Computed values

ThCr2Si2-type PrCo2Si2 (space group I4/mmm)
functional: GGA-PBE
density of states within about 0.2 eV of the Fermi level: 1.442 states/eV per atom
spin polarisation near the Fermi level: 48.27 %
largest spin moment on one atom: 1.859 μB

NdAuSn (space group P63mc)
functional: GGA-PBEsol
density of states within about 0.2 eV of the Fermi level: 2.109 states/eV per atom
spin polarisation near the Fermi level: 87.67 %
largest spin moment on one atom: 3.061 μB

potassium silver trifluoride (space group #140)
functional: r²SCAN
density of states within about 0.2 eV of the Fermi level: 0.248 states/eV per atom

CuBiTe₂ (space group #160), pressurized to 2 GPa
functional: GGA-PBE
density of states within about 0.2 eV of the Fermi level: 0.361 states/eV per atom

NbWSe₂Te₂ (space group #156), -3% biaxial strain parallel to (0001)
functional: rSCAN
density of states within about 0.2 eV of the Fermi level: 0.699 states/eV per atom

LiMoN₂ (space group #160), +1% biaxial strain parallel to (10-10)
functional: GGA-PBEsol
density of states within about 0.2 eV of the Fermi level: 0.640 states/eV per atom
mean Fermi velocity: 2.933 10⁵ m/s

Ru2CoPd (space group P4/mmm)
functional: GGA-PBE
density of states within about 0.2 eV of the Fermi level: 1.371 states/eV per atom
mean Fermi velocity: 3.270 10⁵ m/s
spin polarisation near the Fermi level: -5.05 %
largest spin moment on one atom: 1.103 μB

PdAuSn₆Bi₂ (space group #3)
functional: DFT-LDA
remark: doubtful
density of states within about 0.2 eV of the Fermi level: 0.388 states/eV per atom

Au₃Ga₃Se₄Te₂, free-standing 2D crystal
functional: GGA-PBE
density of states within about 0.2 eV of the Fermi level: 0.297 states/eV per atom

molybdenum diphosphide (space group #36), +3% shear deformation between [100] and [010]
functional: rSCAN
density of states within about 0.2 eV of the Fermi level: 0.160 states/eV per atom
energy relative to the unstrained cell: 5.265 meV/atom
shear stress: 3.824 GPa

rock salt chromium mononitride (space group #225)
functional: LAK
remark: not the ground state
density of states within about 0.2 eV of the Fermi level: 0.112 states/eV per atom
spin polarisation near the Fermi level: 58.21 %
largest spin moment on one atom: 2.914 μB
measured: ordered moment = 2.4 μB (for Cr, in the orthorhombic phase below the Néel point, by neutron diffraction)

ReVS₄ (space group #187)
functional: r²SCAN
density of states within about 0.2 eV of the Fermi level: 0.869 states/eV per atom